Simulation summary

## SnO2 (space group Ima2, orthorhombic)
DFT (PBEsol) results
remark: doubtful: it relaxed to a cell whose proportions differ from the given one's by over 8%
volume: 25.5 Å3/atom
experiment: SnO2 (P42/mnm): volume = 11.92 Å³/atom (diffraction)

## Mo2InGaO8 (space group Imm2)
HISS results
volume: 11.1 Å3/atom

## Pb3HgTe4 (space group P4/mmm, tetragonal)
GFN1-xTB (tight binding) results
volume: 29.6 Å3/atom

## TlRbSe (space group F-43m, cubic)
SevenNet-0 (machine-learned potential) results
volume: 39.6 Å3/atom

## rock-salt LaS
HSE06 hybrid DFT results
volume: 25.1 Å3/atom
experiment: volume = 25.08 Å³/atom (diffraction)

## Ba3SrNb2O9 (space group P-3m1, trigonal)
DFT-LDA results
volume: 14.9 Å3/atom
experiment: Ba3SrNb2O9 (P63/mmc): volume = 16.33 Å³/atom (diffraction)

## Rb2NaAgTiS4 (space group C222)
r2SCAN meta-GGA results
volume: 28.6 Å3/atom

## NbZrTa2Ge2 (space group I4mm, tetragonal)
PET-MAD-S 1.6 (machine-learned potential) results
volume: 17.8 Å3/atom

## Pt5CdP (space group P4/mmm, tetragonal)
SCAN results
volume: 15.3 Å3/atom

## BaSr2CaSe4 (space group Cmmm, orthorhombic), -0.75% biaxial strain in the (010) plane
r2SCAN meta-GGA results
volume: 30.6 Å3/atom

## 1T-NbSe2
rVV10 results
volume: 22.7 Å3/atom
experiment: NbSe2 (P-6m2): volume = 22.24 Å³/atom (diffraction)

## ScRh3 (space group P63/mmc)
AM05 results
volume: 14.5 Å3/atom
experiment: ScRh3 (Pm-3m): volume = 14.81 Å³/atom (diffraction)

## L21 HfAu2In
AM05 results
volume: 18.6 Å3/atom
experiment: volume = 17.28 Å³/atom (diffraction)

## In5GaS8 (space group I-4, tetragonal), at 2 GPa
HISS results
volume: 22.1 Å3/atom

## ScGaZnO4 (space group R3m, rhombohedral)
DFT (PBEsol) results
volume: 11.2 Å3/atom

## ZrHfS3Te (space group P3m1, trigonal)
rVV10 results
volume: 25.2 Å3/atom

## Mo2SiGe (space group Pmmm, orthorhombic)
DFT (PBEsol) results
volume: 14.7 Å3/atom

## MnP-type NiSi (space group Pnma), -1% biaxial strain in the (100) plane
DFT (PBEsol) results
volume: 11.7 Å3/atom
experiment: unstrained NiSi (Pnma): volume = 12.10 Å³/atom (diffraction)

## Fe3MnB2 (space group Fmm2, orthorhombic)
DFT (PBEsol) results
volume: 8.6 Å3/atom

## Sr6Ag3Al2Sn (space group C2, monoclinic)
r²SCAN+D3(BJ)-ATM results
volume: 32.5 Å3/atom

## Ba2Ag (space group I4/mmm, tetragonal)
HISS results
volume: 45.6 Å3/atom

## AgAuN4Te2 (space group P-1, triclinic)
rVV10 results
volume: 26.4 Å3/atom

## GaAlB2P4 (space group Amm2, orthorhombic), -3% biaxial strain in the (001) plane
PET-MAD-S 1.6 (machine-learned potential) results
volume: 15.0 Å3/atom

## chalcopyrite AgInS2, -1.5% biaxial strain in the (001) plane
DFT-LDA results
volume: 23.2 Å3/atom
experiment: unstrained AgInS2 (I-42d): volume = 24.16 Å³/atom (diffraction)

## Sc5AlN6 (space group P2/m, monoclinic)
PET-OMAD-S (machine-learned potential) results
volume: 10.7 Å3/atom

## K4Pd2S3O3 (space group Cm)
DFT (PBEsol) results
volume: 19.1 Å3/atom

## Ba2MgAu (space group P4/mmm)
r2SCAN meta-GGA results
volume: 36.5 Å3/atom

## Pb2CdI6 (space group P-31m, trigonal)
PET-OMAD-S+D3(BJ) (machine-learned potential) results
volume: 36.2 Å3/atom

## Mn2GeSe4 (space group I-42m)
SevenNet-l3i5 (machine-learned potential) results
remark: doubtful: it relaxed to a cell whose proportions differ from the given one's by over 8%
volume: 27.4 Å3/atom
experiment: Mn2GeSe4 (Pnma): volume = 23.35 Å³/atom (diffraction)

## ZnAl4As4S (space group R3m, rhombohedral), +0.8% biaxial strain in the (0001) plane
AM05 results
volume: 22.6 Å3/atom

## Ba2BeAs2 (space group Cmc21, orthorhombic)
HSE06 hybrid DFT results
volume: 30.7 Å3/atom

## MgZn2F6 (space group P-31m)
r2SCAN meta-GGA results
volume: 11.1 Å3/atom